Simulation summary

* orthorhombic Cs2GaF5 (Pnma): r2SCAN+rVV10 EST(h⁺) 1.632 eV, separation between the STH level and the top of the valence band 4.26 eV
* InAl2N3 (Cmc21): a fit to the RPA's screening (on r2SCAN's bands) reciprocal screening length 1.38 Å⁻¹
* Tl3SbS3 (R3m), (11-20) surface: r²SCAN specific surface energy 0.22 J m-2
* trigonal BaCu4S4 (P-3m1): HSE06 computed band-gap energy 0.00 eV
* tetradymite Bi2Te2S, scheme: MBD-FI, parts: layers: HSE06 without dispersion (on r2SCAN+D4's structures) HSE06 interlayer binding energy without van der Waals correction 1.0 meV/Å^2
* rock-salt MgO: r2SCAN+rVV10 ρ_calc 3.62 g cm⁻³, formation energy with respect to competing phases -1578 meV per atom, E_coh 5.36 eV per atom [experimental value: density = 3.56 g/cm³ (periclase, synthetic), cohesive energy = 1000 kJ/mol (enthalpy of atomization)]
* triclinic Ca35TaN12Te18 (P1), (010) surface plane: r2SCAN+rVV10 (remark: may be polar) specific surface energy 0.85 J m-2
* tetragonal LaAlGe (I41md): r²SCAN mean formation energy of a set of vacancies 1.23 eV
* triclinic Ca8YCr7F40 (P-1): r2SCAN+U formation energy per atom -3.64 eV per atom
* SrMg (Pm-3m), (210) surface: r2SCAN+rVV10 specific surface energy 0.67 J m-2
* trigonal Zr3C2N (P-3m1), fluorine at an interstitial site (F_i): r²SCAN binding energy of a single interstitial F atom 0.74 eV, excess volume of the cell with one added F atom over the pristine cell 11.4 Å³, change in total magnetic moment of the cell on adding one F atom 0.00 μB
* trigonal SrAlGeH (P3m1): r²SCAN net magnetization 0.00 μB per atom
* tetragonal PbTm2Se4 (I-42d): r2SCAN+rVV10 (remark: 4f moments left out) net magnetization 0.00 μB per atom
* cubic Zn2Ge3O8 (P4332), (100) surface plane: r²SCAN (remark: may be polar) specific surface energy 1.76 J m-2
* orthorhombic CuCd6 (Cmcm): r²SCAN E_surf for the lowest-energy termination of the most easily formed face 0.52 J m-2, WF of the most easily formed facet in its most stable termination 3.95 eV
* orthorhombic VSbO4 (Pbcn): r2SCAN+rVV10 net magnetization 0.00 μB per atom
* In3AlO6 (R-3), interstitial Na: the study of a defect (r2SCAN, against HSE06's band edges) E_form (mid-gap Fermi level, growth conditions favoring the defect) 1.14 eV, ΔEf of the interstitial (EF at mid-gap, μ of the pure element) -0.31 eV
* rhombohedral Mg3RuO6 (R-3): r²SCAN (remark: with most of the surface rearranged) elongation of the equilibrium morphology 1.15, equilibrium crystal shape (ECS) flatness 1, surface energy weighted by Wulff facet area fractions 1.076 J m-2, E_form (5 nm NP) -2.028 eV per atom, degree of sphericity of the equilibrium crystal habit 0.96
* Ag2Mo2O7 (P-1): HSE06 computed band-gap energy 3.44 eV [experimental value: band gap = 2.63 eV (diffuse reflectance)]
* rhombohedral PbMg7Ge8O24 (R3), non-spin-polarized: r2SCAN+U ρ_calc 5.49 g cm⁻³
* C14 Laves phase NbFe2 (P63/mmc): r²SCAN shear elastic modulus 94 GPa, Young's modulus of elasticity 238 GPa
* rhombohedral Cd7Pb2 (R-3m): r²SCAN ρ_calc 8.90 g cm⁻³, formation energy with respect to competing phases 44 meV per atom, E_coh 1.41 eV per atom, total density of states (TDOS) at EF 0.26 per eV per atom
* monoclinic BaMn8O16 (P2/c): r2SCAN+U shear elastic modulus 53 GPa, Young's modulus of elasticity 140 GPa
* Fe2Zn (P-3m1): r²SCAN net magnetization 1.82 μB per atom